DFT results

Formula & Space group & Case & Functional & Remark & Result & experiment \\
\hline
orthorhombic ordered Hf$_{0.5}$Ti$_{0.5}$Ge$_2$ & Amm2, no. 38 & - & AM05 & - & computed band gap 0.00 eV & - \\
cubic K$_2$SCl$_6$ & Fm$\bar{3}$m, no. 225 & $\mathrm{O_{Cl}}$ defect, 1 of 24 replaced & r²SCAN & - & substitution energy -0.26 eV & - \\
monoclinic Zn$_4$Pt$_4$La$_3$ & C2/m, no. 12 & - & r²SCAN+SOC & - & density of states within about 0.4 eV of the Fermi level 0.492 states/eV per atom & - \\
rhombohedral ordered Ge$_{0.75}$Si$_{0.25}$ & R3m, no. 160 & $\mathrm{As_{Ge}}$ defect (site 4 of 12), 1 of 36 replaced & r²SCAN+SOC & doubtful: it includes the strain energy of another functional's geometry & substitution energy 0.74 eV & - \\
monoclinic Ga$_2$Ag$_7$Au$_2$(010) surface & C2/m, no. 12 & 4.0 Å thin film & HSE & - & work function 4.11 eV & - \\
hexagonal Pt$_2$B & P6$_3$/mmc, no. 194 & $\mathrm{Ru_{Pt}}$ defect, 1 of 16 replaced & r²SCAN+SOC & - & density of states within about 0.4 eV of the Fermi level 0.491 states/eV per atom & - \\
CuGeO3 & C2/m & - & LDA & not the ground state & computed band gap 0.62 eV & CuGeO3 (orthorhombic chain germanate, Pmma): band gap 3.5 eV (optical absorption) \\
cubic MnKRbF$_6$ & F$\bar{4}$3m, no. 216 & - & GGA-PBEsol & - & largest spin moment on one atom 2.488 μB & - \\
CsTaAsPO8 & Cm & - & DD-PBE0 & - & computed band gap 6.75 eV & - \\
Hf2ZrMo3N6 & P-62m & - & N12 & doubtful: it includes the strain energy of another functional's geometry & energy of formation -0.85 eV per atom & - \\
Ni2CuAl & Pmmm & - & r²SCAN & - & energy of formation -0.36 eV per atom & Ni2CuAl (alloy, Pm-3m): formation enthalpy -155.6 kJ/mol (high-temperature direct reaction calorimetry) \\
B3Si & Imma & Pt substituting for B (site 2 of 4), 1 in 24 & r²SCAN & - & lattice constant a 8.440 Å; lattice constant b 12.87 Å; lattice constant c 6.229 Å; mean distance from the doped site to its 6 nearest neighbours 2.149 Å; change in volume per atom 3.813 % & - \\
trigonal ordered InTe$_{0.5}$Se$_{0.5}$ & P$\bar{3}$m1, no. 164 & sheet, number of layers: 1 & rev-vdW-DF2 & - & mean electron mass 0.17 electron masses & - \\
monoclinic AlSc$_6$N$_7$(001) surface & C2/m, no. 12 & 13.8 Å thin film & r²SCAN & - & electron affinity 2.93 eV & - \\
rhombohedral ZrLaN$_2$ & R$\bar{3}$m, no. 166 & neutral $\mathrm{N_{i}}$ defect, periodic cell with 28 atoms & r²SCAN & doubtful: the result may have an error that comes from the set-up or the analysis & largest shift of a host atom 0.743 Å & - \\
trigonal Co$_2$Si$_3$(0001) surface & P$\bar{3}$m1, no. 164 & 18.5 Å thin film & PBEsol+SOC & - & work function 4.70 eV & - \\